DFT results

* GeMg2Se3 [P-3m1], (11-20) surface, 7.9 Å film: rev-vdW-DF2 (remark: doubtful: it includes the strain energy of another functional's geometry) surface energy 0.62 J/m²
* Au4 F3 N3 [C2], (100) surface plane, 17.9 Å film: r²SCAN (remark: doubtful: it includes the strain energy of another functional's geometry) surface energy 0.38 J/m²
* orthorhombic silver aluminum oxide: r²SCAN volume 12.7 Å³ per atom [experiment: volume 12.73 Å³/atom (diffraction)]
* S3 Se1 Te2 Zn6 [Pmm2], neutral S vacancy (site 1 of 3), 24-atom cell, from the pure elements: MACE-MPA-0+D3(BJ) (machine-learned potential) formation energy 3.44 eV
* Ga2 Th1 [P6/mmm]: r²SCAN lattice constant a 4.236 Å, lattice constant c 4.286 Å [experiment: a = 4.249, c = 4.253 Å (diffraction)]
* Cs1 F3 Tl1 [Fm-3m]: PET-MAD-S 1.6 (machine-learned potential) formation energy -2.47 eV per atom
* Al2 Nb1 Ni1 [I-4m2], Sn substituting for Al (site 1 of 2), 1 in 18: PBE substitution energy 0.95 eV
* hexagonal FeGe [P6/mmm], (10-10) surface, 5.7 Å film: PBE surface energy 1.48 J/m²
* magnesium tin nitride [P3m1], (11-20) surface plane, 8.6 Å film: PBEsol (remark: doubtful: it includes the strain energy of another functional's geometry) surface energy 1.40 J/m²
* C1 Ge3 Pb1 Si2 Sn1 [Pm]: MACE-MPA-0 (machine-learned potential) volume 22.6 Å³ per atom
* C2 Ta1 V1 [R-3m], (11-20) surface plane, 4.6 Å film: PBE work function 4.16 eV
* massicot (lead monoxide): r2SCAN+rVV10 computed band gap 2.43 eV [experiment: band gap 2.7 eV (orthorhombic, indirect)]
* In3As2Sb [I-4m2], (100) surface, 4.4 Å film: LDA electron affinity 3.94 eV
* α-Na2MgPb, (10-10) surface plane, 8.9 Å film: PBE computed band gap 0.00 eV [experiment: bulk Na2MgPb (P63/mmc): band gap 0 eV (metallic, no gap)]
* nickel [Fm-3m], (001) surface plane, 10.4 Å film: PBE (remark: doubtful) net magnetic moment 0.65 μB per atom
* HfNbAlC [P-3m1], (10-10) surface, 13.9 Å film: PBE surface energy 2.59 J/m²
* Pb1 S2 Sn1 [Amm2], 2D form, 2 layers: rVV10 (remark: doubtful) electron affinity 2.90 eV
* alpha-quartz beryllium fluoride, (0001) surface plane, 7.0 Å film: r²SCAN mean distance to the nearest neighbour 1.488 Å, distance between the film's outermost nuclei 6.111 Å, shortest distance between two atoms 1.401 Å
* TlGaSeTe, As substituting for Te in a sheet, 25% As: PBE density of states within about 0.4 eV of the Fermi level 0.149 states/eV per atom
* Ga6 Ti1 W1 [C2/m]: PBE formation energy -0.15 eV per atom
* Al1 Ga1 Sb2 [Cm]: r2SCAN+rVV10 (remark: doubtful: the cells may differ in a second way, such as a distortion that only some of them made, so their differences needn't come from the stated change) density of states within about 0.4 eV of the Fermi level 0.347 states/eV per atom
* Al1 As4 Ga3 [Pm], neutral Al vacancy (site 2 of 2), 32-atom cell: PBEsol computed widest gap near the Fermi level 0.454 eV, computed gap between filled and empty levels 0.000 eV [experiment: Ga0.75Al0.25As (alloy, F-43m): band gap 1.81 eV (film, 300 K, direct, reflectivity)]
* Al1 Mg1 O4 Sc1 [R3m]: PBEsol volume 10.8 Å³ per atom
* ScPdZnAl [F-43m], (110) surface, 4.5 Å film: PBEsol density of states within about 0.2 eV of the Fermi level 0.627 states/eV per atom